First-principles data

[DFT-PBEsol] Nb₃Ru₄Ni in No. 139: elastic constant C13 = 198.3 GPa, elastic constant C33 = 353.6 GPa, elastic constant C44 = 102.8 GPa, max. atomic spin moment ms = 0.213 μB, VRH Poisson's ratio = 0.344, longitudinal wave velocity of the polycrystalline aggregate = 5.954 km s⁻¹
[DFT-PBEsol] Ta3W13 in Amm2, +2% uniaxial strain along [010]: electronic density of states near the Fermi level (within about 0.4 eV) = 0.409 states/eV per atom, elastic strain energy = 6.587 meV atom⁻¹, tension-positive uniaxial stress = 6.736 GPa
[PET-MAD-S 1.6 (machine-learned potential)] WNi₅Al₄ in No. 123, biaxial ε∥ = +3%, (001) plane: elastic strain energy = 11.34 meV atom⁻¹, average in-plane stress (σxx + σyy)/2 (tensile > 0) = 5.195 GPa
[DFT-HSE06] Na2ScBiSe2S2 in P2/m: computed energy band gap = 2.43 eV
[MACE-MPA-0 (machine-learned potential)] PbTe (lead telluride) in No. 194, -2% uniaxial strain parallel to [0001]: elastic strain energy = 2.266 meV atom⁻¹, tension-positive uniaxial stress = -1.008 GPa
[DFT-r2SCAN] AgCu₂AsSe₄ in No. 121: bulk elastic modulus = 63 GPa
[GAM] hexagonal dysprosium oxide: computed energy band gap = 0.00 eV [observed: Dy2O3 (Ia-3): band gap 4.9 eV]
[DD-r²SCANH] COS in R3m: computed energy band gap = 8.63 eV
[MACE-MPA-0 (machine-learned potential)] Hf₄NiPd₇Al₄ in No. 215: bulk elastic modulus = 145 GPa
[DFT-HSE06] BaLaPd₂P₂ in No. 164, biaxial ε∥ = -1.2%, (0001) plane: electronic density of states near the Fermi level (within about 0.2 eV) = 0.178 states/eV per atom
[DFT (LDA)] CoNiAgSb₄ in No. 12, +1% (010) biaxial strain, out-of-plane dimension fixed: electronic density of states near the Fermi level (within about 0.4 eV) = 0.591 states/eV per atom
[SevenNet-l3i5 (machine-learned potential)] PdIn₆ in No. 123: V/N = 25.4 Å3/atom
[AM05] MoAs (molybdenum monoarsenide) in No. 63, constrained to the NbAs lattice: computed energy band gap = 0.00 eV
[DFT-HSE06] BiPTe2S4 in P1: computed minimum direct energy gap = 1.802 eV
[rVV10] C₂₀H₁₆Br₂ in No. 2, under 3 GPa pressure: V/N = 8.9 Å3/atom [observed: C20H16Br2 (P-1) at ambient pressure: volume 10.60 Å³/atom (133 K, diffraction)]
[PET-OMat-S (machine-learned potential)] SmAsO₄ (samarium arsenate) in No. 88, biaxial ε∥ = -0.8%, (001) plane: elastic strain energy = 1.361 meV atom⁻¹, average in-plane stress (σxx + σyy)/2 (tensile > 0) = -2.175 GPa
[DFT-PBEsol] Co₄Mo₃ in No. 139 (remark: doubtful): electronic density of states near the Fermi level (within about 0.2 eV) = 1.104 states/eV per atom
[DFT-r2SCAN] Cu₃VS₄ in No. 121: volumetric mass density = 4.332 g/cm^3, average nearest-neighbor distance ⟨dNN⟩ = 2.225 angstrom, cell parameter a = 5.239 angstrom, cell length c = 10.33 angstrom, mean radius of the first coordination shell around the sulfur site = 2.192 angstrom [observed: Cu3VS4 (sulvanite, P-43m): density 4 g/cm³ (specific gravity)]
[r²SCAN+rVV10] Mo₃B₄ in No. 71, constrained to the Cr₃B₄ lattice: electronic density of states near the Fermi level (within about 0.2 eV) = 0.318 states/eV per atom
[PBEsol+SOC] Ti₂Fe₂Ir₂SnAl in No. 115, -3% uniaxial strain parallel to [110]: magnetic moment = 0.12 μB/atom
[DFT-r2SCAN] Mg₇Sn in No. 225, biaxial ε∥ = +1%, (001) plane: electronic density of states near the Fermi level (within about 0.2 eV) = 0.363 states/eV per atom, elastic strain energy = 1.064 meV atom⁻¹, average in-plane stress (σxx + σyy)/2 (tensile > 0) = 0.683 GPa
[SevenNet-0 (machine-learned potential)] Nb8Cd in I4/mmm: polycrystalline shear modulus in the Voigt-Reuss-Hill approximation = 9.09 GPa, isotropic Young's modulus in the Voigt–Reuss–Hill (VRH) scheme = 26.73 GPa, elastic constant C11 = 165.1 GPa, elastic constant C12 = 142.1 GPa, elastic constant C13 = 137.9 GPa, elastic constant C33 = 174.0 GPa
[DFT-HSE06] LaAlWO₆ in No. 149: E_form = -2.94 eV atom⁻¹
[DFT-PBEsol] ZnSiPBi in No. 9: E_form = 0.01 eV atom⁻¹